[HSE06] tetragonal lithium copper aluminum selenide (LiCuAl₂Se₄) [I-4, no. 82]: theoretical least direct gap = 3.05 eV, theoretical band gap with spin-orbit coupling = 2.99 eV
[r2SCAN+rVV10] monoclinic Hg₃O₂Cl₂ [P2₁/c, no. 14]: volume = 21.2 Å³ per atom [lab value: volume = 19.60 Å³/atom (diffraction)]
[r2SCAN+rVV10] Ga5As4 [I-4m2]: density = 5.27 g/cm³, energy above competing phases = 42 meV/atom, cohesive energy = 3.39 eV/atom, states at Fermi level = 0.10 per eV per atom
[r2SCAN] rhombohedral intermetallic Zr₃WRe₅(01-12) [R-3, no. 148]: work function = 4.29 eV
[r2SCAN] La17ZrZn17AlSi18 [Pmm2]: energy of formation = -0.70 eV per atom
[r2SCANh] monoclinic Ta₂Ga₉Ca₈FrSi₆TeO₄₂ [C2, no. 5]: energy of formation = -2.76 eV per atom
[r2SCAN] cubic scandium gold antimonide (Sc₃Au₃Sb₄) [I-43d, no. 220]: net moment = 0.00 μB per atom
[r2SCAN] tetragonal AlOs₂Fe₂Ti₂Sb(103) [P-4m2, no. 115], spin-unpolarized (remark: may be polar): surface energy = 2.80 J/m²